First-principles data

We ran HSE03 on O$_{4}$SnTi(100) in No. 119 (film thickness 7.6 Å) and found that its IP is 7.99 eV. When a sheet of I$_{4}$NbS$_{2}$Se$_{2}$Ta is calculated with PBE, the conduction band minimum below the vacuum level is 3.77 eV. We ran GFN1-xTB (tight binding) on C$_{5}$Si$_{4}$Ti in No. 8 and found that its mean atomic volume is 11.3 Å³ per atom. When chromium tantalate in No. 109 is calculated with PBEsol, the mean atomic volume is 10.7 Å³ per atom. When La3Pt3In2Ga in Amm2 is calculated with PBEsol, the N(E) within ~0.4 eV of E$_{F}$ is 0.643 states/eV per atom and the enthalpy of mixing ΔH$_{mix}$ from the P-62m end members LaPtIn and LaPtGa is 1.117 meV/atom. We ran HSE06@PBE on CaGeMg in No. 216 and found that its computed direct gap E$_{g}$,dir is 1.612 eV. We ran WC on Al$_{2}$N$_{5}$Sc$_{3}$(010) in No. 71 (film thickness 8.8 Å) (remark: doubtful: it includes the strain energy of another functional's geometry) and found that its surface energy σ is 1.31 J/m^2. We ran AM05 on tetragonal strontium titanate and found that its mean atomic volume is 11.9 Å³ per atom. Measurements on SrTiO3 (I4/mcm) find a volume of 11.84 Å³/atom (diffraction). When the (110) surface of fluorite-type LaH2 in Fm-3m (9.9 Å film) is calculated with revPBE+D3(BJ), the surface energy σ is 1.21 J/m^2. When a neutral missing Nb atom (next to 3 S and 3 Se) in Nb$_{2}$SSe$_{3}$ in No. 156 (24-site supercell, all Δμ = 0 relative to the elemental phases) is calculated with rev-vdW-DF2 (remark: doubtful: it includes the strain energy of another functional's geometry), the formation energy E$_{f}$ is 4.64 eV. We ran PBE+D3(BJ) on a sheet of tetradymite-type Bi$_{2}$Se$_{2}$Te (2L) and found that its hole effective mass (harmonic mean over directions) is 0.291 mₑ. When the (11-20) surface of Mg2CdZn2S5 in R3m (7.9 Å film) is calculated with PBEsol, the surface energy σ is 0.49 J/m^2. We ran PBEsol on the (0001) surface of hcp Au in P63/mmc (12.2 Å film) (remark: doubtful: the k-mesh, or the interpolation on it, may be too coarse) and found that its electron work function is 5.39 eV. In experiments on Au (phase not stated), the work function is 5.1 eV (clean surface in vacuum). We ran PBEsol on β-copper(I) chloride(11-20) (film thickness 7.4 Å) and found that its mean NN distance is 2.234 angstrom, its geometric slab thickness excluding atomic radii is 5.528 angstrom and its minimum atomic pair distance r$_{min}$ is 2.224 angstrom. We ran r2SCAN+rVV10 on a sheet of Ge$_{2}$Sb$_{4}$SeTe$_{7}$ in No. 8 (2L) (remark: doubtful) and found that its electron work function is 4.26 eV. We ran PBEsol on a (11-20) film of BPTa$_{2}$ (approximately 8 Å thick, indexed in the ordered unit cell, with Ga on the outermost B sites) and found that its N(E) within ~0.2 eV of E$_{F}$ is 0.631 states/eV per atom.